Simulation summary

MACE-MPA-0 (machine-learned potential) gives GaAlNSb (R3m) (remark: doubtful: it relaxed to a cell whose proportions differ from the given one's by over 8%) a bulk modulus of 63 GPa. r2SCAN meta-GGA gives IrCuAl2 (P4/mmm) (remark: doubtful: it includes the strain energy of another functional's geometry) a formation energy of -0.62 eV per atom. MACE-MPA-0 (machine-learned potential) gives TaNbP2 (Imm2) (remark: without LO-TO splitting) a highest zone-center phonon frequency of 309 cm⁻¹. r2SCAN meta-GGA gives K2WOF4 (Cmcm) a volume of 17.1 Å³ per atom. DFT (PBE) predicts that Ti5S8 (C2/m) has a density of states within about 0.4 eV of the Fermi level of 0.580 states/eV per atom. DFT (PBE) predicts that InP (P6_3mc) (in the InAs lattice) (remark: doubtful: the gap is so narrow that the bands may be crossed or inverted) has a theoretical smallest direct gap of 0.141 eV. In experiments on InP (P63mc), the band gap is 1.42 eV (nanostructure, 300 K, photoluminescence). DFT-LDA predicts that Si8CGe7 (C2) (+1.5% equibiaxial strain in (001)) (remark: doubtful: the gap is so narrow that the bands may be inverted) has a mean electron effective mass of 0.28 electron masses. r2SCAN+rVV10 gives Sc2MnS4Cl2 (I4/mmm) (applied [110]–[001] shear of +2.25%) a theoretical band gap of 0.00 eV. DFT-LDA gives AgAl3 (P4/mmm) (-3% equibiaxial strain in (001)) (remark: without LO-TO splitting) a highest zone-center phonon frequency of 315 cm⁻¹. DFT (PBE) predicts that Mo6GaAs (Pm-3) has a lattice constant a of 4.960 Å, a density of 9.802 g/cm³, a mean distance to the nearest neighbour of 2.553 Å, a shortest distance from Mo to its first shell of neighbours of 2.480 Å and a longest distance from Mo to its first shell of neighbours of 3.037 Å. DFT (PBE) predicts that Ba2ZrTiO6 (P4/mmm) (input geometry: Pmm2, No. 25) has a volume of 14.1 Å³ per atom. PET-MAD-S 1.6 (machine-learned potential) gives PbHgSeTe (R3m) (remark: without LO-TO splitting) a highest zone-center phonon frequency of 123 cm⁻¹. DFT (PBE) gives GeSi3C6 (Cm) (-1.2% equibiaxial strain in (010)) a density of states within about 0.2 eV of the Fermi level of 0.175 states/eV per atom, an energy relative to the unstrained cell of 2.562 meV/atom and a mean in-plane stress, positive in tension of -2.926 GPa. MACE-MPA-0 (machine-learned potential) gives ZrNb5C6 (C2/m) a formation energy of -0.62 eV per atom. DFT-LDA predicts that A-type Y2O3 (P-3m1) (+1% equibiaxial strain in (10-10)) has an energy relative to the unstrained cell of 1.264 meV/atom and a mean in-plane stress, positive in tension of 1.568 GPa. DFT-LDA gives NbW2MoS8 (P3m1) (-1.5% biaxial strain in the (0001) plane) a density of states within about 0.4 eV of the Fermi level of 0.199 states/eV per atom.